Q: What does HSE06@PBE give for PbRbI₂Br (#123) (at 1.5 gigapascals)?
A: The calculated band gap is 1.58 eV.

Q: What does r2SCAN give for Ga₄InAlP₄As₂ (#8)?
A: The calculated band gap is 1.66 eV.

Task: estimate the LAK result for AlTaN₂ (#174).
Answer: calculated band gap 0.00 eV

Task: estimate the B3LYP result for CsCl-type rubidium iodide (#221) (at 1 gigapascals).
Answer: calculated band gap 4.89 eV
In experiments on RbI (rocksalt, Fm-3m) at ambient pressure, the band gap is 6.1 eV.

Q: What does PBE0@PBE give for indium(III) phosphate (InPO₄) (#62) (under uniaxial strain of -2.4% in the [010] direction)?
A: The calculated band gap is 5.71 eV.
As measured, unstrained InPO4 (Cmcm) has a band gap of 3.8 eV.

Task: estimate the LDA result for AlB2-type zirconium diboride.
Answer: calculated band gap 0.00 eV

Q: What does HSE06 give for Ga₂CS (#156)?
A: The calculated band gap is 2.02 eV.

Task: estimate the PBE0@PBE result for Zn₃MgSSe₃ (#6) (+2% equibiaxial strain in (001)).
Answer: calculated band gap 3.27 eV